Task: estimate the r²SCAN+U result for CaLaCrMoO6 (Pc, #7).
Answer: maximum local magnetic moment 2.34 μ_B, saturation magnetisation μ_0M_s 0.10 T and energetic preference for ferromagnetism over the lowest-lying alternative ordering -63 meV per magnetic atom

Q: What does DFT (PBEsol) give for Pt5B2 (C2/c, #15)?
A: The atomic volume is 13.2 A^3/atom.

Q: What does r2SCAN meta-GGA give for LaAuAl (Pnma)?
A: The calculated density is 8.67 g/cm^3, the ΔE vs. competing phases is 23 meV atom⁻¹, the E_coh is 4.44 eV per atom and the DOS(EF) is 0.81 per eV per atom.

Task: estimate the r2SCAN meta-GGA result for Mg4MnB10 (P6/mmm, #191).
Answer: E_form -0.21 eV per atom

Q: What does r2SCAN meta-GGA give for Nb4MoSe2S2 (C2/m, #12)?
A: The E_form is -0.82 eV per atom.

Q: What does phonons at Γ and the response to a field (r²SCAN) give for Ag2BiO3 (Pnn2, #34)?
A: The static dielectric constant εs (AMSET input) is 21.2 and the effective polar-optical-phonon (POP) energy is 34 meV.

Q: What does PBEsol, with the gap widened to HSE06's give for LiBeP (P4/nmm, #129)?
A: The ion-clamped dielectric constant (Eg increased to the HSE06 value) is 7.6 and the static dielectric constant ε0 with a scissor correction to the HSE06 gap is 14.6.

Task: estimate the r²SCAN+rVV10 result for CuInSiS4 (I-4, #82).
Answer: calculated density 3.72 g/cm^3, ΔE vs. competing phases -11 meV atom⁻¹ and E_coh 4.11 eV per atom

Task: estimate the DFT (PBEsol) result for Ag2InGaS4 (I-4, #82) (temperature: 300).
Answer: lattice thermal conductivity κl parallel to c at room temperature from Boltzmann transport calculations with the PBEsol functional 1.03 W/mK

Q: What does r2SCAN meta-GGA give for a (110) slab of cubic perovskite SrZrO3 (remark: may be polar)?
A: The E_surf is 3.63 J/m².

Q: What does r²SCAN+U+rVV10 give for Cr3O8 (C2/m, #12)?
A: The calculated density is 3.45 g/cm^3 and the ΔE vs. competing phases is 99 meV atom⁻¹.

Q: What does HSE06+D3 give for GeAsSe (Pnna, #52)?
A: The calculated direct band gap is 2.06 eV, the calculated density is 5.22 g/cm^3 and the ΔE vs. competing phases is -6 meV atom⁻¹.
In experiments on it, the density is 5.03 g/cm³ (X-ray density, X-ray diffraction).

Task: estimate the Boltzmann equation in r²SCAN+rVV10 result for Y3AuO (Cmcm, #63) (remark: without scattering by electrons; metallic, and in good metals electrons carry most of the heat; the lattice part leaves out scattering by electrons, so may be too high).
Answer: r2SCAN Boltzmann-transport lattice thermal conductivity anisotropy (highest/lowest direction) at room temperature 1.55, 300 K lattice thermal conductivity (LTC) in the lowest-κ direction from r2SCAN Boltzmann transport calculations 2.18 W/mK and direction-averaged lattice thermal conductivity κL at room temperature from dispersion-corrected r2SCAN 2.6 W/mK

Task: estimate the r2SCAN meta-GGA result for BaMg4Si2 (Cmmm, #65).
Answer: bulk modulus B0 48 GPa

Q: What does HSE06+D3 give for GeP4S7 (P-3m1, #164)?
A: The E_form is 0.05 eV per atom.

Task: estimate the r2SCAN meta-GGA result for a (301) slab of Th2Cu2Sn (P4/mbm, #127).
Answer: work function Φ 3.30 eV

Task: estimate the r²SCAN+rVV10 result for YInTe2 (R-3m, #166).
Answer: bulk modulus B0 33 GPa

Task: estimate the r2SCAN meta-GGA result for Pr2Pd4P3 (I-4m2).
Answer: λep⟨(ħω)²⟩ in r²SCAN, including any correction for spin–orbit coupling 80 meV², logarithmic moment ω_log of the Eliashberg spectral function at the r2SCAN level, after any spin-orbit correction 12.9 meV and depairing current density Jd of the defect-free crystal 0.00 MA/cm²

Task: estimate the r2SCAN meta-GGA result for CaHfO3 (Cmcm).
Answer: atomic volume 12.4 A^3/atom

Task: estimate the r²SCAN+rVV10 result for La3GaO6 (Cmc2_1, #36).
Answer: max. k_t² 0.0 %, largest d33 over all crystal orientations 1.94 pC/N, highest longitudinal piezoelectric stress constant 0.09 C/m2, maximum effective transverse piezoelectric coefficient e31,f 0.30 C/m2, highest longitudinal piezoelectric g constant 12.9 mV m/N and largest ratio of the squared effective piezoelectric coefficient e31,f to the absolute permittivity 0.6 GPa

Q: What does r²SCAN+U give for LiNiSnO4 (Imma, #74)?
A: The bulk modulus B0 is 115 GPa.

Task: estimate the DFT (PBEsol) result for TiNb4Mo3 (P4/mmm, #123).
Answer: line resistivity at 8 nm linewidth and 300 K (square cross-section) 20.9 uOhm cm

Task: estimate the r²SCAN+rVV10 result for SnSe (I4mm, #107).
Answer: atomic volume 26.9 A^3/atom
Measurements on SnSe (Fm-3m) find a volume of 27.27 Å³/atom (diffraction).

Task: estimate the r²SCAN's bands fitted to HSE06's (without spin-orbit coupling) result for Bi2In4Se9 (P-3c1, #165) (temperature: 300, bands: hse06, carriers: electrons, doping: 19).
Answer: input band gap at the HSE06 level 1.29 eV

Q: What does r²SCAN, intrinsic part, bands filled at 300 K give for Ca2Cu3 (Cmcm, #63) (remark: two meshes differ by 21)?
A: The r²SCAN intrinsic SHC for a spin current polarized along its flow direction is 42 ħ/e S/cm.

Q: What does r2SCAN meta-GGA give for La2YSb2 (P4/mbm)?
A: The calculated band gap is 0.00 eV.

Q: What does r²SCAN+U give for CaZn3Ti4O12 (Im-3, #204)?
A: The atomic volume is 10.3 A^3/atom.

Q: What does r²SCAN+U give for VW4O12 (Fmm2, #42)?
A: The E_form is -2.12 eV per atom.

Task: estimate the r²SCAN+rVV10 result for CdSnAsP (I2_12_12_1, #24).
Answer: magnetic moment per atom 0.00 μB/atom

Q: What does TASK give for karrooite (MgTi2O5)?
A: The calculated difference between the minimum direct gap and the fundamental gap with the TASK functional is 0.05 eV.

Task: estimate the r2SCAN meta-GGA result for AuAlO2 (R-3m).
Answer: calculated band gap 0.94 eV

Q: What does an optimally tuned hybrid with spin-orbit coupling give for Ag2CdSiSe3S (Cm)?
A: The calculated band gap is 1.95 eV.